When rhombohedral MnInGaO4 (R3m, no. 160) is calculated with r²SCAN (remark: not the ground state; doubtful: it includes the strain energy of another functional's geometry), the formation energy is -1.92 eV/atom.
We ran PET-OMAD-S (machine-learned potential) on Ge3Si (P-6m2) (-2% uniaxial strain along [0001]) (remark: without LO-TO splitting) and found that its highest zone-center phonon is 457 cm-1.
When monoclinic HfWO5 (C2, no. 5) is calculated with mBJ (remark: doubtful), the electron effective mass is 3.30 m_e.
We ran GGA-PBE on TaVS5 (Pmm2) and found that its calculated smallest direct gap is 0.465 eV.
We ran revTPSS on cubic In4PN3 (P-43m, no. 215) and found that its volume is 18.1 Å³/atom.
We ran PET-OMat-S (machine-learned potential) on orthorhombic Cs2SnBr3I3 (Fmm2, no. 42) (remark: without LO-TO splitting) and found that its highest zone-center phonon is 186 cm-1.
When α-quartz silica (P3221, no. 154) (under biaxial strain of +2.4% in the (10-10) plane, other dimensions fixed) is calculated with vdW-DF-cx, the calculated smallest direct gap is 5.835 eV. In the lab, unstrained SiO2 (P42/mnm) shows an optical gap of 8.75 eV (single crystal, 290 K, optical absorption threshold).
We ran PBEsol+D3 on hexagonal MgS (magnesium sulfide) (P63mc, no. 186) (-1.5% [1-100] uniaxial strain, lateral dimensions fixed) and found that its electron effective mass is 0.25 m_e.
When rhombohedral PbSnSSe (R3m, no. 160) is calculated with MACE-MPA-0 (machine-learned potential), the formation energy is -0.48 eV/atom.
We ran PET-OMat-S (machine-learned potential) on In2AlP3 (P3m1) and found that its elastic constant C44 is 31.60 GPa, its Poisson's ratio (Hill average) is 0.271, its Vickers hardness (empirical estimate) is 5.347 GPa, its longitudinal speed of sound in a polycrystal is 5.338 km/s, its transverse speed of sound in a polycrystal is 2.992 km/s and its elastic Debye temperature is 341.6 K.
When dyscrasite (Ag3Sb) (Pmm2, no. 25) (uniaxially strained by +1% along [001]) is calculated with r²SCAN, the density of states within about 0.2 eV of the Fermi level is 0.274 states/eV per atom, the mean Fermi velocity is 9.478 10⁵ m/s, the energy relative to the unstrained cell is 0.267 meV/atom and the uniaxial stress, positive in tension is 0.392 GPa.
When trigonal ScInGaN3 (P-3m1, no. 164) is calculated with GGA-PBE, the elastic constant C13 is 85.72 GPa, the elastic constant C33 is 381.8 GPa, the elastic constant C44 is 91.23 GPa, the Poisson's ratio (Hill average) is 0.278, the longitudinal speed of sound in a polycrystal is 6.914 km/s and the transverse speed of sound in a polycrystal is 3.835 km/s.
We ran PW91 on layered lithium nickel oxide (R-3m, no. 166) (under biaxial strain of +0.75% in the (0001) plane) and found that its magnetic moment is 0.25 μB/atom.
When monoclinic Ti3Pd4NiSi8 (Pm, no. 6) is calculated with GGA-PBE, the calculated band gap is 0.00 eV.
We ran HSEsol on tetragonal NaLiH2 (P4/mmm, no. 123) (under biaxial strain of +2% in the (001) plane) and found that its calculated band gap is 4.51 eV.
We ran r²SCAN on trigonal PdIn (P3m1, no. 156) (remark: doubtful) and found that its density of states within about 0.2 eV of the Fermi level is 0.413 states/eV per atom and its mean Fermi velocity is 6.302 10⁵ m/s.
We ran GW (G0W0@PBE) on trigonal Mo2S3Se (P3m1, no. 156) and found that its calculated band gap is 1.02 eV. Experimentally, Mo2S3Se (alloy, P63/mmc) has an optical gap of 1.79 eV (1 layer, photoluminescence).
We ran GGA-PBEsol on L12 Pd3Fe (Pm-3m) and found that its elastic constant C12 is 167.3 GPa, its elastic constant C44 is 109.2 GPa, its largest spin moment on one atom is 3.298 μB, its Poisson's ratio (Hill average) is 0.325, its longitudinal speed of sound in a polycrystal is 5.242 km/s and its transverse speed of sound in a polycrystal is 2.668 km/s. In experiments on it, the C44 is 90 GPa (L12 ordered (Cu3Au type), 80 K) and the ordered moment is 2.73 μB (Cu3Au type, for Fe, 300 K, neutron diffraction and magnetization).
We ran GGA-PBE on B2 TiZn (Pm-3m) and found that its volume is 15.6 Å³/atom.
When tetragonal AuAlTeSe (P4/nmm, no. 129) is calculated with rev-vdW-DF2, the density of states within about 0.2 eV of the Fermi level is 0.247 states/eV per atom.
We ran GGA-PBEsol on monoclinic Pt2PdIrSi4 (Pm, no. 6) and found that its density of states within about 0.2 eV of the Fermi level is 0.238 states/eV per atom.
We ran PW91 on rhombohedral Sc2InGaO6 (R3, no. 146) and found that its volume is 11.8 Å³/atom.
When a freestanding sheet of BO2N (in-plane uniaxial ε = -0.5%, ⊥ shortest lattice translation) is calculated with SevenNet-0 (machine-learned potential), the lowest optical phonon at the zone centre (negative if imaginary) is -596.6 cm⁻¹.
When Lu2ScAlO6 (I4/m) (at 4 GPa) is calculated with r²SCAN, the lattice constant a is 5.325 Å, the lattice constant c is 7.578 Å, the density is 8.003 g/cm³ and the mean distance to the nearest neighbour is 1.956 Å.